Within DFT (r2SCAN), PrOsIrB2 (space group Fdd2) is found to have a volume of 15 Å³ per atom.
Within DFT (r2SCAN), Sr2HfSnO6 (space group P2_1/m) is found to have a volume of 13 Å³ per atom.
Within r²SCAN+rVV10, Na2(NO3)Cl (space group P2/c) is found to have a volume of 15 Å³ per atom.
SrAu (space group Pm-3m) was studied in DFT (r2SCAN), where its volume equals 28 Å³ per atom. When SrAu (P21/m) is measured, the volume is 29.10 Å³/atom (diffraction).
Within DFT (r2SCAN), Ga3AlO6 (space group R3) is found to have a volume of 9 Å³ per atom.
Within r²SCAN+rVV10, W2O3Br4 (space group C2/m) is found to have a volume of 22 Å³ per atom.
Within DFT (r2SCAN), PtHgCd2 (space group P4/mmm) is found to have a volume of 20 Å³ per atom.
Ca3Zn2Ga2 (space group C2/m) was studied in r²SCAN+rVV10, where its volume equals 23 Å³ per atom.
CsZn4SnAs2 (space group P-6m2) was studied in DFT (r2SCAN), where its volume equals 24 Å³ per atom.
Hg3Ta2(SO4)F10 (space group Fdd2) was studied in r²SCAN+rVV10, where its volume equals 16 Å³ per atom.
NbBeB (space group P-6m2) was studied in DFT (r2SCAN), where its volume equals 10 Å³ per atom.
La2Ni2I (space group Cmcm) was studied in r²SCAN+rVV10, where its volume equals 26 Å³ per atom.
Within rev-vdW-DF2, ZrTeSe (space group P3m1) is found to have a volume of 28 Å³ per atom.
Tc2BeSi2 (space group I4/mmm) was studied in DFT (r2SCAN), where its volume equals 12 Å³ per atom.
PbSnI4 (space group P2_1/m) was studied in HSE06+D3, where its volume equals 40 Å³ per atom.
Within r²SCAN+rVV10, chalcopyrite CdSnAs2 (space group I-42d) is found to have a volume of 28 Å³ per atom.
Within DFT (r2SCAN), Mg4ScPS4 (space group Pm) is found to have a volume of 18 Å³ per atom.
Within hybrid DFT (HSE06), half-Heusler MgAgAs is found to have a volume of 21 Å³ per atom. Experimentally, MgAgAs (F-43m) has a volume of 20.25 Å³/atom (diffraction).
PbO (space group P4/nmm) was studied in hybrid DFT (HSE06), where its volume equals 22 Å³ per atom. As measured, it has a volume of 19.64 Å³/atom (2 K, diffraction).
Within DFT (LDA), TaWAl6 (space group P4/mmm) is found to have a volume of 15 Å³ per atom.
Within DFT (r2SCAN), Cd2P3I (space group C2/c) is found to have a volume of 24 Å³ per atom. In the lab, Cd2P3I (Cc) shows a volume of 23.74 Å³/atom (diffraction).
Within DFT-PBEsol, Ba4Pd3Si5 (space group R3) is found to have a volume of 24 Å³ per atom.
BaMg2PbH2 (space group P-3m1) was studied in DFT (r2SCAN), where its volume equals 24 Å³ per atom.
Within DFT-PBEsol, LuCuSi (space group P6_3mc) is found to have a volume of 17 Å³ per atom. In the lab, LuCuSi (P63/mmc) shows a volume of 17.33 Å³/atom (diffraction).